[r²SCAN] CuSnSb (F-43m, no. 216): theoretical band gap = 0.0 eV
[HSE] Ca3PI3 (Pmm2, no. 25): theoretical band gap = 2.9 eV
[GGA-PBEsol] TaNbVN3 (P-6, no. 174): theoretical band gap = 0.0 eV
[HSE] β-gallium(III) oxide (C2/m, no. 12), under biaxial strain of -3% in the (001) plane: theoretical band gap = 4.3 eV; vs expt.: unstrained Ga2O3 (β, C2/m): band gap = 4.6 eV
[r²SCAN] ZrAl2Ge (I4/mmm, no. 139): theoretical band gap = 0.0 eV
[GGA-PBEsol] MgLa2N2 (Fmmm, no. 69): theoretical band gap = 0.0 eV
[GW (G₀W₀@r2SCAN)] lead metaantimonate (PbSb2O6) (C2/m, no. 12): theoretical band gap = 2.9 eV; vs expt.: PbSb2O6 (P-31m): band gap = 3.54 eV (powder, UV-vis diffuse reflectance)
[BLYP+SOC] MgTi2Rh3 (P4/mmm, no. 123): theoretical band gap = 0.0 eV
[HSE] RbCl2F (P4/mmm), +1% uniaxial strain along [100]: theoretical band gap = 4.2 eV
[HSE] lanthanum oxybromide (LaOBr) (P4/nmm, no. 129), 1.5 GPa: theoretical band gap = 5.2 eV; vs expt.: LaOBr (P4/nmm) at ambient pressure: optical gap = 5.35 eV (powder, diffuse reflectance edge)
[HLE16] orthorhombic cesium lead bromide, uniaxially strained by +2.4% along [100]: theoretical band gap = 4.1 eV
[r²SCAN] CdAlPS (R3m, no. 160): theoretical band gap = 2.3 eV
[HSE] BaAuAgGe2 (I-4m2, no. 119): theoretical band gap = 0.0 eV
[evGW0@r2SCAN] CdBi2Te2Se2 (C2, no. 5): theoretical band gap = 0.5 eV
[PBEsol+D3] SeOF2 (P21/m): theoretical band gap = 4.2 eV
[DD-r2SCANH] Cs2RbAlF6 (R-3, no. 148), with the lattice vectors of Cs2RbRhF6: theoretical band gap = 12.0 eV
[WC] Ag2CdGeS2Se2 (Fmm2, no. 42): theoretical band gap = 0.0 eV
[GGA-PBEsol] Ru2Ge (Fm-3m, no. 225): theoretical band gap = 0.0 eV
[HSE] Sr2ZnO2Br2 (C2/m, no. 12), under biaxial strain of +0.5% in the (100) plane: theoretical band gap = 5.1 eV
[HSE] TaZr2MoP4 (Pmm2, no. 25), with the lattice vectors of TaNb2MoP4: theoretical band gap = 0.0 eV
[SOGGA] HfAuZn2 (Immm, no. 71): theoretical band gap = 0.0 eV
[HSE] Mg3PBrI2 (Pm, no. 6): theoretical band gap = 3.1 eV
[r²SCAN] ordered K0.5Li0.5F (C2/m, no. 12): theoretical band gap = 7.0 eV
[GLLB-SC] CaZn2P2 (P-3m1, no. 164): theoretical band gap = 1.6 eV
[r2SCAN-L] BeMgCd2Te4 (Cm): theoretical band gap = 1.7 eV
[LDA] 4H-zinc sulphide (P63mc, no. 186), under biaxial strain of +3.6% in the (0001) plane: theoretical band gap = 1.7 eV; vs expt.: unstrained ZnS (4H, P63mc): band gap = 3.85 eV
[PBEsol+DMFT] TaNi2Si2 (I4/mmm): theoretical band gap = 0.0 eV
[SCAN] Hf2SiAs3 (P-4m2, no. 115): theoretical band gap = 0.0 eV
[GW (G₀W₀@r2SCAN)] molybdenum trichloride (MoCl3) (R-3c, no. 167) (remark: not the ground state; doubtful: differences from other cells or methods may come from unequal k-meshes, smearings or other settings): theoretical band gap = 2.5 eV
[r²SCAN] SrCa2F6 (P-31m, no. 162), under biaxial strain of +0.8% in the (0001) plane: theoretical band gap = 7.4 eV
[GGA-PBEsol] SbInO3 (R3c): theoretical band gap = 3.0 eV
[HSE] hafnium monosulfide (HfS) (F-43m, no. 216): theoretical band gap = 0.0 eV